{"compound": "CuAlC2O6", "space_group": "No. 148", "method": "r²SCAN", "average volume per atom [Å³ per atom]": 9.1}
{"compound": "Lu2ZnS4", "space_group": "Fd-3m", "method": "MACE-MPA-0 (machine-learned potential)", "average volume per atom [Å³ per atom]": 22.7}
{"compound": "geikielite (MgTiO3)", "space_group": "R-3", "method": "PBE", "remark": "doubtful", "effective mass of electrons [m₀]": 3.60}
{"compound": "BiMnO3", "space_group": "No. 99", "system": "at 6 GPa", "method": "PBEsol", "DOS within ~0.2 eV of EF [states/eV per atom]": 0.303, "degree of spin polarisation around EF [%]": -25.04, "max. atomic spin moment ms [μ_B]": 3.271, "observed": "BiMnO3 (monoclinic perovskite, C2) at ambient pressure: ordered moment = 3.2 μB (for Mn, 20 K, neutron powder diffraction)"}
{"compound": "GeBiSbTe4", "space_group": "No. 3", "method": "PBE", "cell parameter a [Å]": 7.409, "lattice parameter b [Å]": 9.167, "c [Å]": 7.409, "theoretical density [g cm⁻³]": 6.391, "mean distance to the closest neighbouring atom [Å]": 2.884, "cell angle beta (conventional cell) [degrees]": 109.3}
{"compound": "Cs2CdSe2O6", "space_group": "R-3m", "method": "LDA", "average volume per atom [Å³ per atom]": 17.5, "observed": "volume = 18.52 Å³/atom (298 K, diffraction)"}
{"compound": "Ga6SbPSe4", "space_group": "C2/m", "system": "on the lattice of Ga6SbPTe4", "method": "PBE", "DOS within ~0.4 eV of EF [states/eV per atom]": 0.361}
{"compound": "Ga3As2Sb", "space_group": "P3m1", "method": "SCAN", "ΔHf [eV per atom]": -0.27}
{"compound": "ordered Si1.5Ge0.5C", "space_group": "No. 156", "method": "rev-vdW-DF2", "average volume per atom [Å³ per atom]": 14.0}
{"compound": "Hf2Cr3CN4", "space_group": "R-3m", "method": "PBEsol", "average volume per atom [Å³ per atom]": 9.8}
{"compound": "Cr3GaP", "space_group": "No. 113", "method": "PET-OMat-S (machine-learned potential)", "ΔHf [eV per atom]": 0.12}
{"compound": "matlockite-type PbFBr", "method": "PBE", "frequency of the lowest Γ-point optical mode (negative values denote imaginary frequencies) [1/cm]": -61.27, "average electronic part of the relative permittivity": 4.720, "n_avg (long-wavelength limit, mean over directions)": 2.173}
{"compound": "ScNbO4", "space_group": "No. 115", "system": "at 3 GPa", "method": "PBEsol", "cell parameter a [Å]": 3.467, "c [Å]": 5.112, "theoretical density [g cm⁻³]": 5.454, "mean distance to the closest neighbouring atom [Å]": 2.001, "shortest Nb–neighbor distance in the first coordination shell [Å]": 1.966, "distance from niobium to the furthest atom in its first coordination sphere [Å]": 1.966}
{"compound": "AsTaF8", "space_group": "No. 65", "system": "same cell size and shape as SbTaF8", "method": "PBE", "remark": "doubtful", "harmonic average of the effective mass of holes over crystal directions [m₀]": 3.107}
{"compound": "MoRu2IrO8", "space_group": "No. 35", "method": "LDA", "theoretical density [g cm⁻³]": 8.224, "mean distance to the closest neighbouring atom [Å]": 1.932, "cell parameter a [Å]": 6.398, "lattice parameter b [Å]": 6.524, "c [Å]": 5.982, "mean Mo-site bond distance (CN = 6) [Å]": 1.948}
{"compound": "CaHfCo5Ni5", "space_group": "No. 35", "method": "LDA", "cell parameter a [Å]": 4.715, "lattice parameter b [Å]": 8.109, "c [Å]": 7.662, "theoretical density [g cm⁻³]": 9.145, "mean distance to the closest neighbouring atom [Å]": 2.376, "shortest Hf–neighbor distance in the first coordination shell [Å]": 2.547}